compound; space group; system; functional; remark; result; experimental value
CoAg₂Cu; P2/m, No. 10; -; PBEsol; -; "a-axis lattice constant 4.680 Å; unit-cell edge length b 2.663 Å; unit-cell parameter c 4.768 Å; ρ 10.06 g/cm3; average nearest-neighbor distance 2.663 Å; cell angle beta (conventional cell) 110.1 °"; -
SrAg₂Si₂; I4/mmm, No. 139; biaxially strained by +3% in the (001) plane; PBE+D3; -; calculated E_gap 0.00 eV; -
Pt₂GeSi; P4/mmm, No. 123; -; PBE; -; "C13 152.9 GPa; C33 182.6 GPa; C44 15.76 GPa; isotropic Poisson ratio (VRH) 0.455; longitudinal wave speed c_L in a polycrystal 3.718 km s⁻¹; transverse acoustic velocity v_T in polycrystalline form 1.066 km s⁻¹"; -
CsCl-type MgPd; Pm3̄m, No. 221; -; r2SCAN; doubtful; avg. Fermi velocity v_F 6.468 10⁵ m/s; -
CdMnSSe; R3m; -; r2SCAN; -; total magnetic moment per atom 0.00 μB per atom; -
zinc-blende lead telluride; -; -; GW (G0W0@PBE); -; calculated E_gap 0.74 eV; PbTe (phase not stated): band gap = 0.31 eV (300 K, at L point)
TaMoS2Te2; P3m1; -; rev-vdW-DF2; -; electronic density of states near the Fermi level (within about 0.2 eV) 0.606 states/eV per atom; -
NbN; Fm-3m; -; PBE; -; "C44 72.92 GPa; isotropic Poisson ratio (VRH) 0.323; longitudinal wave speed c_L in a polycrystal 7.651 km s⁻¹; transverse acoustic velocity v_T in polycrystalline form 3.910 km s⁻¹; elastic-constant Debye temperature T_D 585.8 K"; "C44 = 117 GPa (295 K, neutron scattering), Poisson's ratio = 0.26 (sound velocity), Debye temperature = 363 K (calorimetric, heat capacity); NbN (hexagonal epsilon-NbN, P63/mmc): longitudinal speed of sound = 8.77 km/s (ceramic, 300 K, ultrasonic interferometry), transverse speed of sound = 4.91 km/s (ceramic, 300 K, ultrasonic interferometry)"
cubic MgPb₂TeO₆; -; -; PBEsol; -; calculated smallest direct gap 2.083 eV; -
InAlN₂; P4/mmm, No. 123; -; GW (G0W0@PBE); -; calculated E_gap 1.89 eV; Al0.5In0.5N (alloy, wurtzite, P63mc): optical gap = 2.56 eV (film, sputtered on sapphire, degenerate n-type 10^20-10^21 cm-3, Burstein-Moss shifted)
GeBi₂STe₃; -; sheet; PW91; -; calculated smallest direct gap 0.515 eV; -
δ2-molybdenum mononitride; -; -; r2SCAN; -; "electronic density of states near the Fermi level (within about 0.2 eV) 0.447 states/eV per atom; avg. Fermi velocity v_F 7.370 10⁵ m/s"; -
GeSc2Se2Te2; I-4m2; +2.25% uniaxial strain along [100]; PBE; -; "energy difference ΔE with respect to the unstrained lattice 4.308 meV per atom; tension-positive uniaxial stress 2.373 GPa"; -
Sn₂Zn₃O₅; R3m, No. 160; -; PBEsol; doubtful: the gap is so narrow that the bands may be inverted; electron band mass 0.58 m_0; -
GeSb₂Se₂Te₂; -; sheet, ε_biax = -1.5% in plane; HSE06@PBE; -; calculated smallest direct gap 1.109 eV; -
6H-silicon carbide; -; -; GFN1-xTB (tight binding); -; calculated smallest direct gap 2.961 eV; SiC (3C, F-43m): smallest direct gap = 6.0 eV (298 K)
ZrCoAs; F-43m; -; WC; -; V/N 16.1 Å³ per atom; -
HZO; P4̄m2, No. 115; -; MACE-MPA-0+D3(BJ) (machine-learned potential); -; ΔE_f -3.66 eV/atom; -
Sc₂Ge₂Se₅; P3̄m1, No. 164; -; rev-vdW-DF2; -; electron band mass 0.24 m_0; -
AgCl; Pm-3m; -; HSE06@PBE; -; calculated E_gap 1.98 eV; AgCl (Fm-3m): band gap = 3.2 eV (indirect)
ZnSnGe₂O₄; Cm, No. 8; -; rev-vdW-DF2; -; electron band mass 0.40 m_0; -
Os₂FeSn; Fm3̄m, No. 225; -; LDA; -; ΔE_f 0.46 eV/atom; -
2H-gallium arsenide; -; -; GW (G0W0@LDA); -; calculated E_gap 0.95 eV; GaAs (phase not stated): band gap = 1.42 eV (crystalline material)
Al; Fm-3m; -; EAM (force field); -; V/N 16.6 Å³ per atom; volume = 16.60 Å³/atom (diffraction)